Computed values

Compound & Symmetry & System & Functional & Remark & Result & expt. \\
\hline
trigonal GeSb4Te7 & - & +1.5% shear, axes [0001] and [1-100] & SCAN0 & - & calculated minimum direct band gap 1.104 eV & - \\
CoNi2Pb & P4/mmm & - & PBEsol & - & calculated E_g 0.00 eV & - \\
TaZr4W5 & P4/mmm & lattice fixed to that of TaNb4W5 & optPBE-vdW & - & calculated E_g 0.00 eV & - \\
SnGe & P21 & - & LDA & - & average volume per atom 24.2 A^3/atom & - \\
La8Sc2Sb2SeS3 & C2/m & - & SG4 & doubtful: it includes the strain energy of another functional's geometry & formation energy from the elements -1.11 eV per atom & - \\
Y2SiGe & Amm2 & - & WC & - & calculated E_g 0.00 eV & - \\
C10H9NO2 & P21 & at 2 GPa & rVV10 & - & average volume per atom 8.5 A^3/atom & C10H9NO2 (P21) at ambient pressure: volume = 9.85 Å³/atom (294 K, diffraction) \\
Mg2YPO6 & R3 & - & rSCAN & - & conduction-band effective mass 1.26 m_0 & - \\